DFT results

GGA-PBE run on Ge3Si7 (Cm) finished: formation energy = 0.02 eV/atom
PBE+D4 run on B1 LuSe, (110) surface plane, 15.9 Å thick film (remark: doubtful: it includes the strain energy of another functional's geometry) finished: surface formation energy = 1.08 J/m2
r²SCAN run on Li5Al4 (C2/m), Ge substitutional on Al (next to 3 Al and 11 Li), 1 out of 32 finished: unit-cell parameter a = 7.706 angstrom, b lattice parameter = 4.444 angstrom, c-axis lattice parameter = 8.386 angstrom, average nearest-neighbor distance at the 14-coordinate dopant site = 2.928 angstrom, per-atom volume change ΔV/V_0 = -0.336 %
rSCAN run on AlIn3As4 (P-43m) finished: calculated band-gap energy = 0.69 eV
GGA-PBE run on CoAl2 (P2/m) finished: mean atomic volume = 13.2 A^3/atom
GGA-PBE run on Sc2O3 (R-3c) finished: Voigt–Reuss–Hill shear modulus = 81.83 GPa, Hill Young's modulus E_H = 212.2 GPa, elastic modulus C11 = 307.8 GPa, elastic modulus C12 = 146.5 GPa, elastic modulus C13 = 107.6 GPa, elastic modulus C33 = 246.2 GPa [experiment: Sc2O3 (Ia-3): shear modulus = 90.5 GPa (on a polycrystal), Young's modulus = 225 GPa (ceramic)]
HSE06@PBE run on BiSbTe3 (P2/m), 2D slab, 1-layer-thick film finished: calculated band-gap energy = 1.23 eV
PET-MAD-S 1.6 (machine-learned potential) run on rock-salt HfC (Fm-3m), (110) surface, 19.4 Å film finished: surface formation energy = 3.75 J/m2 [experiment: HfC (phase not stated): mean surface energy = 2.13 J/m² (1723 K, multiphase equilibrium)]
PBE+D3(BJ) run on In3AlGa2S3Se3 (Cm), sheet, 2 layers (remark: doubtful) finished: ionization potential (IP) = 5.04 eV
GGA-PBEsol run on face-centered tetragonal In, (100) surface plane, 6.7 Å thick film (remark: doubtful) finished: D(E) averaged from about 0.2 eV below to about 0.2 eV above E_F = 0.584 states/eV per atom
r²SCAN run on ThCr2Si2-type LaCo2P2 (I4/mmm), (101) surface, 3.5 Å film (remark: doubtful: it includes the strain energy of another functional's geometry) finished: surface formation energy = 1.43 J/m2
GGA-PBE run on InGaN2 (Pmc21), (010) surface plane, 17.7 Å thick film finished: calculated minimum vertical band gap = 0.420 eV [experiment: In0.5Ga0.5N (alloy, wurtzite, P63mc): band gap = 1.75 eV (film, 295 K, optical absorption)]
MACE-MPA-0 (machine-learned potential) run on Ta3ZrNb2N3 (Cm) finished: mean atomic volume = 14.0 A^3/atom
GGA-PBE run on double perovskite Ba2CuWO6 finished: formation energy = -2.26 eV/atom
GGA-PBEsol run on Pb3S2Se (I4/mmm), (110) surface plane, 6.0 Å thick film finished: average distance from each atom to its closest neighbor = 2.698 angstrom, extent of the slab's atomic coordinates along the surface normal = 2.801 angstrom, minimum interatomic distance = 2.653 angstrom
PET-MAD-S 1.6 (machine-learned potential) run on HfTa (R-3m), (11-20) surface, 7.6 Å film finished: surface formation energy = 2.19 J/m2
GGA-PBE run on Sn (P63/mmc), (0001) surface plane, film thickness: 22.6 Å, termination: H finished: workfunction = 4.65 eV
GGA-PBE run on Ga2Al4SbPAs4 (C222) finished: harmonic mean of the directional hole effective masses = 0.190 m_e, Voigt–Reuss–Hill shear modulus = 38.76 GPa, Hill Young's modulus E_H = 96.68 GPa, maximum zone-centre vibrational frequency of the computational cell = 394.3 cm-1, mixing energy relative to GaAl2PAs2 and GaAl2SbAs2 in the I-4m2 structure = 3.619 meV atom⁻¹, Poisson's ratio from the Hill-averaged bulk and shear moduli = 0.247
GGA-PBE run on Si2CGe (P-4m2), neutral C-on-Ge antisite, 32-site supercell finished: average nearest-neighbor outward relaxation at the defect site = -0.351 angstrom, maximum host-atom displacement = 0.356 angstrom
rev-vdW-DF2 run on SnZnSSe (R3m), neutral vacant Se site, 28-site supercell finished: average nearest-neighbor outward relaxation at the defect site = -0.243 angstrom, maximum host-atom displacement = 0.288 angstrom
GGA-PBE run on NbSe2, neutral vacant Nb site in a sheet, Se-rich environment, 36 atoms per supercell (remark: doubtful: it includes the strain energy of another functional's geometry) finished: formation energy = 2.17 eV
GGA-PBE run on Bi2ScAlO6 (I4/m) (remark: doubtful: it includes the strain energy of another functional's geometry) finished: formation energy = -2.02 eV/atom
DFT-LDA run on α-MoB2 (P6/mmm), (10-11) surface, 4.1 Å film finished: workfunction = 5.16 eV
GGA-PBEsol run on MoN (P63/mmc) finished: D(E) averaged from about 0.4 eV below to about 0.4 eV above E_F = 0.406 states/eV per atom
HSE run on HfZrTi6O16 (P1) (remark: doubtful: the cells may differ in a second way, such as a distortion that only some of them made, so their differences needn't come from the stated change) finished: calculated band-gap energy = 3.81 eV
GGA-PBE run on Sn5Ge5H4, 2D slab finished: ionization potential (IP) = 4.49 eV
GGA-PBE run on Zr3Ti (Imm2) finished: Ti–neighbour distance averaged over the 12 closest atoms = 3.134 angstrom
GGA-PBEsol run on Bi2Sb2SeS3Te2, 2D slab (remark: doubtful: the cell and its end members may not have kept one structure) finished: mixing energy relative to isostructural BiSbSe2Te and BiSbS2Te sheets = -0.437 meV atom⁻¹
r²SCAN run on In4NPAs2 (R3m), neutral In vacancy (next to 1 N), 32-atom cell finished: D(E) averaged from about 0.4 eV below to about 0.4 eV above E_F = 0.270 states/eV per atom
GGA-PBE run on GaAl3B2As6 (Cm) finished: mass density = 4.287 g/cm³, average distance from each atom to its closest neighbor = 2.259 angstrom, unit-cell parameter a = 14.35 angstrom, b lattice parameter = 3.791 angstrom, c-axis lattice parameter = 9.170 angstrom, interaxial angle β in the conventional cell = 105.1 °
GGA-PBE run on W2MoSi6 (Fmmm), neutral H interstitial, 27-atom cell, from the pure elements finished: formation energy = 1.48 eV
r2SCAN+D3(BJ)-ATM run on ZrGa2-type TiAl2, (100) surface plane, 5.9 Å thick film finished: D(E) averaged from about 0.2 eV below to about 0.2 eV above E_F = 0.575 states/eV per atom